DFT results

According to optB88-vdW, thio-LISICON Li4GeS4 has a ΔH_f of -1.18 eV per atom.

According to G0W0 from r²SCAN, plus r²SCAN's shift by spin-orbit coupling, NaCl-type potassium bromide (after r2SCAN+rVV10 structural relaxation) has a calculated E_g of 7.40 eV. In the lab, KBr (Fm-3m) shows a band gap of 7.4 eV.

According to BLYP, strontium dinitrate (Pa-3, cubic) has a static dielectric constant κ of 7.6. As measured, it has a static permittivity of 5.33 (cubic, at 167 kHz).

At the PBE+D3 level, CoLi3MnNiO6 (C2, monoclinic) shows a spin moment per Ni atom of 1.48 μB and a spin moment per Mn atom of 2.40 μB.

According to G0W0 from r²SCAN, Cd4I3P2 (Pbca, orthorhombic) (after r2SCAN+rVV10 structural relaxation) has a calculated lowest direct bandgap of 2.52 eV.

At the revPBE+D3 level, BaHgSe2 (Pmc21, orthorhombic) shows a cell parameter a of 4.339 Å, a unit-cell parameter b of 14.875 Å and a c-axis lattice parameter of 7.575 Å. When BaHgSe2 (Pmc21) is measured, a = 4.358, b = 14.881, c = 7.59 Å (153 K, diffraction, on the paper's own axes).

At the CAM-B3LYP level, o-FeLuO3 (cell and ions relaxed in r2SCAN+U) shows a calculated E_g of 6.78 eV. When it is measured, the optical gap is 2.06 eV (orthorhombic perovskite, powder, UV-visible absorbance).

According to HSE06+D3, Rb2Cu2TiS4 (P42/mcm) has a calculated E_g of 2.56 eV. In the lab, it shows a band gap of 2.19 eV (optical absorption).

At the rev-vdW-DF2 level, delafossite palladium cobalt oxide shows a bulk modulus B of 215 GPa. As measured, it has a bulk modulus of 224 GPa (delafossite, 3rd-order Birch-Murnaghan fit, high-pressure XRD).

At the PBE0 level, KS8Sb5 (Pc, monoclinic) shows a calculated lowest direct bandgap of 3.05 eV. Experiment gives it an optical gap of 1.82 eV (crystalline).

According to HSE06, gold monoiodide (P42/ncm, tetragonal) has a calculated E_g of 3.51 eV.

At the r2SCAN level, P-phase sodium niobium oxide shows a cell parameter a of 5.509 Å, a unit-cell parameter b of 5.581 Å and a c-axis lattice parameter of 15.471 Å. Measurements on it find a = 3.915 Å (perovskite, on the paper's own axes).